DFT results

We ran HSE06@PBE on InPS2Te2 in C2, No. 5 and found that its calculated minimum direct band gap is 1.028 eV. We ran PBE0@PBE on MgSn2ZnO4 in P4mm, No. 99 and found that its calculated minimum direct band gap is 2.738 eV. In the lab, unstrained GaP (F-43m) shows a smallest direct gap of 2.9 eV (300 K). When GaP in R-3m (-2.4% biaxial strain in the (10-10) plane) is calculated with PBE, the calculated minimum direct band gap is 0.931 eV. In the lab, unstrained BaCd2P2 (P-3m1) shows a band gap of 1.46 eV (powder, photoluminescence). When BaCd2P2 in P-3m1, No. 164 (ε_biax = +1% in the (11-20) plane) is calculated with GW (G₀W₀@PBE), the calculated minimum direct band gap is 1.039 eV.